compound; symmetry; case; method; theoretical bandgap energy [eV]; measured
AlGaO3; R-3; +3% biaxial strain in the (0001) plane, other dimensions held; HSE06@PBE; 5.00; AlGaO3 (alloy, R-3c): band gap = 6.45 eV (film, XPS energy-loss onset)
layered perovskite strontium orthotitanate; -; under uniaxial strain of +2% in the [100] direction, other dimensions fixed; r2SCAN meta-GGA; 2.37; unstrained Sr2TiO4 (I4/mmm): band gap = 3.52 eV (powder, 295 K, diffuse reflectance)